* Pt₂CuAl₆ [I4/mmm, #139]: MACE-MPA-0 (machine-learned potential) wavenumber of the lowest-lying optical phonon at the Brillouin zone centre (negative if imaginary) 82.71 cm⁻¹
* manganese dioxide (MnO₂) [P4₂nm, #102], under biaxial strain of -1.5% in the (001) plane: r2SCAN highest spin magnetic moment among all atomic sites 2.695 μB, mean in-plane stress σ∥ (positive = tensile) -6.920 GPa; vs measured: unstrained MnO2 (P42/mnm): ordered moment = 2.34 μB (for Mn)
* Cd₃Mg₄O₇ [Imm2, #44], -1% uniaxial strain parallel to [010]: LDA calculated band-gap energy 1.10 eV
* Cd3MgZnSeTe4 [C222]: r2SCAN atomic volume 32.2 Å^3/atom
* Sn2SiGeO8 [Pmmm], +1% biaxial strain in the (001) plane, other dimensions held: rigid-ion Morse (force field) strain energy per atom 4.056 meV atom⁻¹, mean in-plane stress σ∥ (positive = tensile) 6.087 GPa
* TaAl5C4Si2 [P-3m1]: PBE (remark: doubtful: it includes the strain energy of another functional's geometry) formation energy from the elements 0.01 eV per atom
* Pb₂SnSe₃ [P3̄m1, #164], 4 GPa: PBE unit-cell edge length a 4.255 angstrom, c-axis lattice parameter 10.43 angstrom, density ρ 7.819 g/cc, ⟨dNN⟩ 2.998 angstrom, minimum first-shell coordination distance d_min of Pb 3.028 angstrom, maximum distance from Pb to its first-shell neighbors 3.034 angstrom
* ordered In₁.₅Al₀.₅O₃ [R3, #146], biaxially strained by +1.6% in the (0001) plane, cell otherwise fixed: LAK calculated minimum direct energy gap 2.764 eV
* MnFePtNi [Pmmm, #47]: MACE-MPA-0 (machine-learned potential) incompressibility 183 GPa
* MnSnCl₆ [R3, #146]: LDA magnetization M 0.62 Bohr magnetons per atom
* GeSb₂SeTe₃ [R3m, #160], under biaxial strain of +1.6% in the (0001) plane: rev-vdW-DF2 (remark: doubtful) electronic density of states near the Fermi level (within about 0.2 eV) 0.304 states/eV per atom
* cubic barium zirconate [Pm3̄m, #221], 1.5 GPa: LDA low-frequency dielectric constant 56.9; vs measured: BaZrO3 (cubic perovskite, Pm-3m) at ambient pressure: static permittivity = 43
* Cd₃B₂Pb₃C₂ [P6̄m2, #187]: SCAN electronic density of states near the Fermi level (within about 0.2 eV) 0.400 states/eV per atom
* PtNi₃SiGe₃ [Pm, #6]: PBEsol electronic density of states near the Fermi level (within about 0.2 eV) 0.314 states/eV per atom
* Ga₅P₂As₂Sb [I4̄m2, #119]: PBEsol electron band mass 0.05 m_0
* Hf2ZrSnO8 [P1], +1.6% uniaxial strain along [001]: PBEsol electron band mass 1.36 m_0